First-principles data

When Ba2PBr in #166 is calculated with r²SCAN+rVV10, the shear elastic modulus is 18 GPa and the Young's modulus is 45 GPa.
We ran AFQMC on cohesion (with the RPA's size correction) on alpha-Ca2SiO4 in #164 and found that its AFQMC cohesive energy is 6.018 eV atom⁻¹ and its relative correlation contribution to the cohesive energy is 30 %.
When a (010)-oriented Sc2Ni2Si3 surface in #63 (nonmagnetic calculation) is calculated with r²SCAN, the surface energy per unit area is 1.60 J/m².
When V2Si2O7 in P-1 is calculated with r²SCAN+U, the net magnetization is 0.00 μ_B/atom.
We ran r²SCAN on a (10-11)-oriented CuCrS2 surface in #160 (remark: may be polar) and found that its surface energy per unit area is 0.73 J/m².
When Zn2Sn2As3P in C2 is calculated with r²SCAN+rVV10, the crystallographic density Dx is 5.34 g/cm³, the energy above the convex hull of competing phases is 2 meV/atom and the E_coh per atom is 3.13 eV atom⁻¹.
When PbRuF6 in #2 is calculated with the RPA on formation and cohesion (on r²SCAN's orbitals), the RPA atomization energy per atom is 3.73 eV atom⁻¹ and the formation energy E_f at the RPA level is -1.99 eV atom⁻¹.
When a (100)-oriented As2TeSe2 surface in #12 is calculated with r²SCAN, the surface energy per unit area is 0.07 J/m².
We ran r²SCAN on Mn3Fe2Ge3 in #193 and found that its volume per atom is 13.7 A^3/atom.
When KYMnWO6 in #4 is calculated with r²SCAN+U, the B0 is 117 GPa.
When Gd5Pb3 in #193 is calculated with r²SCAN, the B0 is 57 GPa.
When Rb2PtAs2 in Cmcm is calculated with r²SCAN, the crystallographic density Dx is 5.53 g/cm³, the energy above the convex hull of competing phases is 6 meV/atom and the E_coh per atom is 3.20 eV atom⁻¹.
We ran r²SCAN on a (11-20)-oriented FeCrO3 surface in #161 and found that its IP is 5.59 eV.
When a (211)-oriented LiPdH3 surface in #221 is calculated with r²SCAN, the E_vac − EF is 4.28 eV.
We ran r²SCAN on FeAlSi in #99 and found that its crystallographic density Dx is 4.51 g/cm³, its energy above the convex hull of competing phases is 103 meV/atom, its E_coh per atom is 4.48 eV atom⁻¹ and its DOS at the Fermi level is 0.35 per eV per atom.
We ran a photovoltaic cell's simulation (drift-diffusion, with G0W0's gap and AMSET on r²SCAN's bands) on Si3As4 in P-43m (light: lamp, lifetime: 1, gap: G0W0, bands: semilocal) and found that its power conversion efficiency under lamp illumination is 4 %, its open-circuit voltage (VOC) under the lamp is 0.20 V, its Isc per watt of incident lamp light is 399 mA/W and its J–V curve fill factor under lamp irradiation is 51 %.
When Tc2FeAl3 in #47 is calculated with r²SCAN, the crystallographic density Dx is 6.66 g/cm³, the energy above the convex hull of competing phases is 149 meV/atom, the E_coh per atom is 4.95 eV atom⁻¹ and the DOS at the Fermi level is 0.54 per eV per atom.
We ran r²SCAN+rVV10 on HgZn2Te2Se in #36 and found that its volume per atom is 28.2 A^3/atom.
We ran r²SCAN on NaBa4B3N6 in #229 and found that its volume per atom is 17.7 A^3/atom. Measurements on NaBa4B3N6 (Im-3m) find a volume of 17.72 Å³/atom (diffraction).
We ran r²SCAN on geikielite (MgTiO3) in #148 and found that its B0 is 179 GPa. Experimentally, MgTiO3 (R-3) has a bulk modulus of 161 GPa (single crystal, high-pressure single-crystal X-ray diffraction).
We ran HSE06 on CaP2 in Pna21 and found that its calculated Eg^dir is 1.76 eV.
We ran r²SCAN+U on BiMn2O2(AsO4) in #62 and found that its B0 is 90 GPa.
We ran r²SCAN on YPd4Au3 in Pmma and found that its B0 is 146 GPa.
We ran r²SCAN on NbVO4 in #60 (remark: the magnetic order is undecided) and found that its maximum local moment m_max is 1.41 Bohr magnetons, its spontaneous magnetization is 0.00 T and its energy advantage of parallel spin alignment over the best alternative arrangement is -1 meV per magnetic atom.